Calculated properties

When ZnBi (Pbca, no. 61) (under biaxial strain of +1.6% in the (001) plane) is calculated with SevenNet-l3i5 (machine-learned potential), the volume is 28.7 Å³ per atom. In the lab, unstrained ZnBi (P63mc) shows a volume of 33.44 Å³/atom (diffraction). We ran PBE+D3(BJ) on ordered GaSe0.25S0.75 (P3m1, no. 156) (uniaxially strained by +2.4% along [1-100]) and found that its lattice constant a is 3.710 Å, its lattice constant c is 15.49 Å, its density is 4.143 g/cm³, its mean distance to the nearest neighbour is 2.391 Å, its shortest distance from Se to its first shell of neighbours is 2.452 Å and its longest distance from Se to its first shell of neighbours is 2.463 Å. When AgNbS3 (R3c) (+2.4% uniaxial strain along [1-100]) is calculated with GGA-PBEsol, the lattice constant a is 6.435 Å, the lattice constant c is 16.79 Å, the density is 5.008 g/cm³, the mean distance to the nearest neighbour is 2.360 Å, the shortest distance from Nb to its first shell of neighbours is 2.321 Å and the longest distance from Nb to its first shell of neighbours is 2.631 Å. We ran PET-OMat-S (machine-learned potential) on PdAg3Co2Sn2 (Pm, no. 6) and found that its bulk modulus is 99 GPa. When 2H-GaS (uniaxially strained by -1.5% along [1-100]) is calculated with PBEsol+D3(BJ), the theoretical band gap is 1.40 eV. Experiment gives unstrained GaS (P63/mmc) a band gap of 2.5 eV. When Li2Ag4Se3 (P-3m1, no. 164) is calculated with MACE-MPA-0 (machine-learned potential) (remark: doubtful: it includes the strain energy of another functional's geometry), the formation energy is -0.28 eV per atom. When BaPb3Al2Ta2O12 (I4mm, no. 107) is calculated with GGA-PBEsol, the volume is 12.3 Å³ per atom. We ran GGA-PBE on fluorite CdF2 (under biaxial strain of +1% in the (111) plane) (remark: without LO-TO splitting) and found that its highest zone-center phonon is 284 cm⁻¹. Experiment gives unstrained CdF2 (Fm-3m) a highest zone-centre phonon of 315 cm⁻¹ (300 K, Raman scattering). We ran GGA-PBEsol on HfZr3Nb2N6 (P3m1, no. 156) and found that its density of states within about 0.4 eV of the Fermi level is 0.373 states/eV per atom. We ran GGA-PBEsol on LiOs2AgO6 (R32, no. 155) and found that its lattice constant a is 5.284 Å, its lattice constant c is 13.09 Å, its density is 9.304 g/cm³ and its mean distance to the nearest neighbour is 1.980 Å. We ran GGA-PBEsol on Ba2AlNbO6 (Fm-3m) (remark: without LO-TO splitting) and found that its highest zone-center phonon is 755 cm⁻¹. We ran GGA-PBEsol on ZrO2 (P42/nmc) (-1% biaxial strain in the (001) plane) and found that its energy relative to the unstrained cell is 4.304 meV/atom and its mean in-plane stress, positive in tension is -5.875 GPa. When a sheet of TiSn2S6 (+1.5% biaxial strain in its plane) is calculated with GGA-PBE, the ionization energy is 6.55 eV. We ran PBE0@PBE on H2SeO3 (P1, no. 1) (under an applied pressure of 4 GPa) and found that its theoretical band gap is 6.50 eV. When PtInSn (I-4m2, no. 119) is calculated with PET-OMat-S (machine-learned potential), the volume is 22.8 Å³ per atom. When HfZrS2Se2 (P3m1, no. 156) ((0001)-plane biaxial strain: +2.4%, cell clamped out of plane) is calculated with PET-MAD-S 1.6+D3(BJ) (machine-learned potential), the energy relative to the unstrained cell is 12.54 meV/atom and the mean in-plane stress, positive in tension is 3.358 GPa.